Within r²SCAN, W5Te8 (C2/m) (+1.5% uniaxial strain along [001], other dimensions held) is found to have a density of states within about 0.4 eV of the Fermi energy of 0.540 states/eV per atom, a strain energy of 2.298 meV per atom and a tension-positive uniaxial stress of 1.993 GPa.
NiPt (P2/m) (+3% strain along the [001] axis, no transverse cell relaxation) was studied in HISS, where its density of states within about 0.4 eV of the Fermi energy equals 0.304 states/eV per atom, its degree of spin polarisation around EF equals -23.47 % and its largest local magnetic moment (spin contribution) equals 1.366 μ_B. Experimentally, unstrained Ni0.5Pt0.5 (alloy, Fm-3m) has an ordered moment of 0.28 μB (for Ni, magnetic diffuse neutron scattering).
Al₈CuPt₃Ru₄ (I4/mmm) was studied in r²SCAN, where its density of states within about 0.4 eV of the Fermi energy equals 0.249 states/eV per atom.
GaMnRh (Pnma) was studied in HSE06 (remark: not the ground state), where its density of states within about 0.4 eV of the Fermi energy equals 0.374 states/eV per atom, its degree of spin polarisation around EF equals -3.68 % and its largest local magnetic moment (spin contribution) equals 4.023 μ_B.
Within r2SCAN-L, W6Si3C2N (P2) is found to have a density of states within about 0.4 eV of the Fermi energy of 0.474 states/eV per atom.
Within SOGGA11, CoNi₄PdPt₂Si₄ (Amm2) ((001)-plane biaxial strain: +1%) is found to have a density of states within about 0.4 eV of the Fermi energy of 0.460 states/eV per atom, a strain energy of 1.915 meV per atom and a ⟨σ∥⟩ (tension positive) of 2.590 GPa.
NiWSe4 (P2/c) was studied in LDA, where its density of states within about 0.4 eV of the Fermi energy equals 0.668 states/eV per atom.
Within r²SCAN, Co₃Mo₄Rh₈Ru (Cm) is found to have a density of states within about 0.4 eV of the Fermi energy of 0.629 states/eV per atom, a degree of spin polarisation around EF of 2.97 % and a largest local magnetic moment (spin contribution) of 1.701 μ_B.
TaVSn2Se8 (P-1) was studied in HSE06, where its density of states within about 0.4 eV of the Fermi energy equals 0.152 states/eV per atom, its degree of spin polarisation around EF equals -1.66 % and its largest local magnetic moment (spin contribution) equals 1.887 μ_B.
Within PBEsol+SOC, Fe₂O₉Sr₃Ti (P4/mmm) (under uniaxial strain of +1.6% in the [110] direction) is found to have a density of states within about 0.4 eV of the Fermi energy of 0.210 states/eV per atom, a largest local magnetic moment (spin contribution) of 2.761 μ_B and a max. abs. orbital moment on a single atom of 0.035 μ_B.
ordered Hf₀.₂₅Zr₀.₇₅S₀.₂₅Te₁.₇₅ (P3m1) (at 3 gigapascals) was studied in rev-vdW-DF2, where its density of states within about 0.4 eV of the Fermi energy equals 0.353 states/eV per atom.
Within r²SCAN, CuNbSb₃Ta (I2₁2₁2₁) is found to have a density of states within about 0.4 eV of the Fermi energy of 0.523 states/eV per atom.